At the PET-MAD-S 1.6 (machine-learned potential) level, HfO2 in Pca21 (+2% uniaxial strain along [100]) shows an E_strained − E_unstrained of 4.004 meV/atom and a uniaxial stress (tension positive) of 5.591 GPa.
According to GGA-PBEsol, a sheet of VCrCl6 (+0.5% uniaxial strain in its plane, at right angles to a shortest lattice vector) has a magnetization M of 0.62 μB per atom.
At the GGA-PBE level, NbZr2CN2 in P3m1 shows a crystal density of 7.330 g/cm^3, an average nearest-neighbor distance of 2.262 Å, a cell length a of 3.235 Å, a cell parameter along the c axis of 7.883 Å and a ⟨dNN⟩ (Nb site, 6-fold coordination) of 2.258 Å.
According to GGA-PBE, monoclinic ScRh6C2Se2 in Pm, No. 6 ((010) in-plane biaxial strain of +2%) has a DOS near EF (about ±0.4 eV) of 0.606 states/eV per atom.
According to MACE-MPA-0 (machine-learned potential), hexagonal Sn2CGe in P63mc, No. 186 has a V/N of 22.2 A^3/atom.
At the GGA-PBE level, YScIn2N4 in C2 shows a relative energy taking the Pmm2 atomic ordering with 46% unlike-species pairs as zero of 9.199 meV/atom.
According to GGA-PBE, BaCuGaP2 in I-4m2 has a V/N of 20.9 A^3/atom.
According to WC, trigonal BaMg2P2 in P-3m1, No. 164 ((0001) in-plane biaxial strain of +1.5%) has a direction-averaged hole mass mh (harmonic mean) of 0.338 m₀, an E_strained − E_unstrained of 3.662 meV/atom and a mean in-plane stress (negative in compression) of 1.631 GPa.
At the PET-MAD-S 1.6 (machine-learned potential) level, CdZn2Te3 in P3m1 (+2% uniaxial strain along [1-100], other dimensions held) shows an E_strained − E_unstrained of 2.723 meV/atom and a uniaxial stress (tension positive) of 1.388 GPa.
According to PET-OMat-S (machine-learned potential), cubic Sc3BSn in Pm-3m, No. 221 (uniaxially strained by -1% along [111]) has an E_strained − E_unstrained of 0.941 meV/atom and a uniaxial stress (tension positive) of -1.483 GPa.
According to r²SCAN, fluorite-type cobalt disilicide in Fm-3m, No. 225 (at p = 10 GPa) has a cell length a of 5.233 Å, a crystal density of 5.334 g/cm^3, an average nearest-neighbor distance of 2.266 Å, a min. Si–1NN distance of 2.266 Å, a longest Si–neighbour distance in the first coordination sphere of 2.266 Å and a volume change of -4.454 %. When CoSi2 (Fm-3m) at ambient pressure is measured, the density is 4.9 g/cm³ (300 K). When CoSi2 (fluorite type, Fm-3m) at ambient pressure is measured, a = 5.376 Å.
At the GGA-PBE level, rhombohedral potassium niobate in R3m, No. 160 (uniaxially strained by +1% along [0001]) shows a V/N of 13.5 A^3/atom. In the lab, unstrained KNbO3 (P4mm) shows a volume of 12.98 Å³/atom (diffraction).
At the GGA-PBE level, rhombohedral alumina in R3m, No. 160 shows a V/N of 9.3 A^3/atom. As measured, Al2O3 (R-3c) has a volume of 8.47 Å³/atom (diffraction).
At the SevenNet-0 (machine-learned potential) level, rhombohedral Ga4AlNAs4 in R3m, No. 160 (remark: without LO-TO splitting) shows a maximum zone-center phonon frequency (no LO-TO splitting) of 550 1/cm.
At the PW91 level, B1 strontium selenide shows a direction-averaged hole mass mh (harmonic mean) of 0.437 m₀.
According to AM05, tetragonal manganese sulfide in P4/nmm, No. 129 (at p = 2 GPa) has a DOS near EF (about ±0.2 eV) of 0.732 states/eV per atom, a mean magnitude of the group velocity on the Fermi surface of 2.613 10⁵ m/s, a spin polarisation near the Fermi level of -19.45 % and a largest single-site spin moment (m_max) of 1.173 μB. Experiment gives MnS (α, Fm-3m) at ambient pressure an ordered moment of 5 μB (for Mn, low temperature, neutron diffraction).